Simulation summary

Calculations on SnC5Si2 (space group I-4) with GFN1-xTB (tight binding) yield an average volume per atom of 10.0 A^3/atom.
Calculations on Nb3VNi4 (space group I4mm) with r²SCAN yield a D_calc of 8.514 g cm⁻³, a mean nearest-neighbour distance of 2.533 Å, a unit cell dimension a of 4.397 Å, a c-axis lattice parameter of 11.39 Å, an average distance between Nb and its 14 nearest neighbours of 2.838 Å and an average distance between V and its 14 nearest neighbours of 2.819 Å.
With optB86b-vdW, we obtain for IrPt2 (space group Immm) a calculated E_gap of 0.00 eV.
With r²SCAN+D4, we obtain for ordered In0.6Ga0.4As (space group Imm2) a calculated E_gap of 0.26 eV.
With r²SCAN, we obtain for Ti3In (space group Pm-3m) a unit cell dimension a of 4.154 Å, a D_calc of 5.988 g cm⁻³ and a mean nearest-neighbour distance of 2.937 Å.
With r²SCAN, we obtain for V2B3 (space group Cmcm) (+1% uniaxial strain along [100]) a unit cell dimension a of 3.052 Å, a lattice parameter b of 18.31 Å, a c-axis lattice parameter of 2.964 Å, a D_calc of 5.386 g cm⁻³, a mean nearest-neighbour distance of 1.939 Å and a minimum distance from V to its nearest neighbors of 2.208 Å. In experiments on V2B3 (Cmcm), a = 3.06, b = 18.429, c = 2.984 Å (diffraction, on the paper's own axes).
With r²SCAN+rVV10, we obtain for TiHf2S2Se4 (space group C2) a mean Ti-site bond distance (CN = 6) of 2.537 Å.
With GW (G0W0@r²SCAN), we obtain for Sr4SbCl5 (space group Immm) a calculated E_gap of 2.88 eV.
With GGA-PBEsol, we obtain for PbMg2ZnSe4 (space group Pm) a calculated lowest direct band-gap energy E_dir of 1.565 eV.
With r²SCAN, we obtain for delafossite PdCoO2 (space group R-3m) (+0.5% uniaxial strain along [0001]) a lowest zone-center optical phonon frequency (negative if imaginary) of 161.3 cm-1, a phonon contribution to the basal-plane electrical resistivity at 300 K of 3.259 micro-ohm cm, a c-axis resistivity due to electron-phonon scattering at 300 K of 934.7 micro-ohm cm, an electron-phonon interaction constant lambda of 0.060 and an electron mean free path at 300 K of 48.78 nm. As measured, unstrained PdCoO2 (R-3m) has a resistivity of 1070 μΩ cm (single crystal, along c, 300 K). As measured, unstrained PdCoO2 (delafossite, R-3m) has a resistivity of 2.6 μΩ cm (in the basal plane, 300 K, transport).
Calculations on Hg3Al3Sb3SO2 (space group Cm) with LDA (remark: doubtful: it includes the strain energy of another functional's geometry) yield an E_form of -0.50 eV per atom.
Calculations on CaCu2Al (space group P63/mmc) with PET-OMat-S (machine-learned potential) yield a Hill-averaged shear modulus G_H of 30.70 GPa, a modulus of elasticity (Hill average) of 76.65 GPa, a c11 of 144.3 GPa, a c12 of 46.93 GPa, a c13 of 17.57 GPa and a c33 of 59.16 GPa.